DFT results

NbO2F (Cm) by r2SCAN -> volume 16.4 Å³/atom
Mg4Nb2O9 (P-3c1) by HSE06 -> volume 10.7 Å³/atom [experiment: volume = 10.79 Å³/atom (diffraction)]
Sr2(S2O7)(SO4) (P1) by r2SCAN+rVV10 -> volume 14.3 Å³/atom
HfNb2Te2 (P4/mmm) by r2SCAN+rVV10 -> volume 23.2 Å³/atom
NdTiNbO6 (Pna21) by r2SCAN -> volume 12.3 Å³/atom
HgSbF3 (R3m) by optB86b-vdW -> volume 21.4 Å³/atom
olivine-type Mg2SiSe4 by r2SCAN+rVV10 -> volume 23.1 Å³/atom
BaHSBr (P63mc) by r2SCAN+rVV10 -> volume 28.9 Å³/atom